First-principles data

When Nb4C3N in Pm-3m is calculated with r2SCAN, the average volume per atom is 11.1 Å³/atom.

When Al3RhSrSi3 in Pmm2, No. 25 is calculated with r2SCAN, the average volume per atom is 18.1 Å³/atom.

When CuNb2Hf in P4_2/mmc, No. 131 is calculated with r2SCAN, the average volume per atom is 17.4 Å³/atom.

We ran r2SCAN on Y2CuSi3 in P-6m2 and found that its average volume per atom is 18.7 Å³/atom.

When cubic perovskite barium ruthenate in Pm-3m, No. 221 is calculated with r2SCAN, the average volume per atom is 12.9 Å³/atom. In the lab, BaRuO3 (R-3m) shows a volume of 13.78 Å³/atom (diffraction).

We ran r2SCAN+rVV10 on In2SbTe in R-3m and found that its average volume per atom is 28.5 Å³/atom.

When InMg5As in P4/mmm, No. 123 is calculated with r2SCAN+rVV10, the average volume per atom is 22.1 Å³/atom.

When GaIrSi6 in R-3m, No. 166 is calculated with r2SCAN, the average volume per atom is 18.6 Å³/atom.

When CdSiO3 (cadmium metasilicate) in I4_1/a, No. 88 is calculated with r2SCAN, the average volume per atom is 10.8 Å³/atom. Experimentally, CdSiO3 (P21/c) has a volume of 12.62 Å³/atom (293 K, diffraction).

When CdCu2SiTeS3 in Cm, No. 8 is calculated with HSE06, the average volume per atom is 21.4 Å³/atom.

When Bi3In in Im-3m, No. 229 is calculated with r2SCAN+rVV10, the average volume per atom is 32.0 Å³/atom.

We ran r2SCAN on Ti8ON4 in P-4m2, No. 115 and found that its average volume per atom is 11.5 Å³/atom.

When Bi2SnSb2 in P-3m1, No. 164 is calculated with r2SCAN, the average volume per atom is 32.4 Å³/atom.

We ran r2SCAN+U on Ti2O3 (titanium sesquioxide) in C2/c, No. 15 and found that its average volume per atom is 10.9 Å³/atom. As measured, Ti2O3 (R-3c) has a volume of 10.44 Å³/atom (diffraction).

We ran r2SCAN on TaHf3AgCaBa2O12 in P1, No. 1 and found that its average volume per atom is 13.6 Å³/atom.

We ran r2SCAN+rVV10 on In2Se3 (diindium triselenide) in P-3m1, No. 164 and found that its average volume per atom is 25.9 Å³/atom. In experiments on In2Se3 (R-3m), the volume is 27.85 Å³/atom (diffraction).